Simulation summary

Within revPBE+D3, In2Li2Se6Si (Cc, monoclinic) is found to have a volume of 24 Å³ per atom. Experiment gives it a volume of 25.07 Å³/atom (296 K, diffraction).

Ba3ClO10P3 (Pca2_1, orthorhombic) was studied in BEEF-vdW, where its volume equals 18 Å³ per atom. Experimentally, it has a volume of 16.64 Å³/atom (293 K, diffraction).

cubic lanthanum sesquioxide was studied in PBE0, where its volume equals 18 Å³ per atom. Experiment gives La2O3 (Ia-3) a volume of 18.62 Å³/atom (diffraction).

half-Heusler HoNiSb was studied in PBEsol, where its volume equals 20 Å³ per atom. When HoNiSb (F-43m) is measured, the volume is 20.46 Å³/atom (diffraction).

Li (Im-3m) was studied in SCAN, where its volume equals 21 Å³ per atom. Measurements on it find a volume of 21.61 Å³/atom (293 K, diffraction).

Within r2SCAN+D4, intermetallic CeSn3 (Pm-3m, cubic) is found to have a volume of 26 Å³ per atom. When CeSn3 (Pm-3m) is measured, the volume is 26.14 Å³/atom (diffraction).

Within rev-vdW-DF2, intermetallic LaIr3 (R-3m, rhombohedral) is found to have a volume of 19 Å³ per atom.

orthoferrite samarium ferrite was studied in r2SCAN+rVV10, where its volume equals 12 Å³ per atom. Experimentally, SmFeO3 (Pnma) has a volume of 11.63 Å³/atom (diffraction).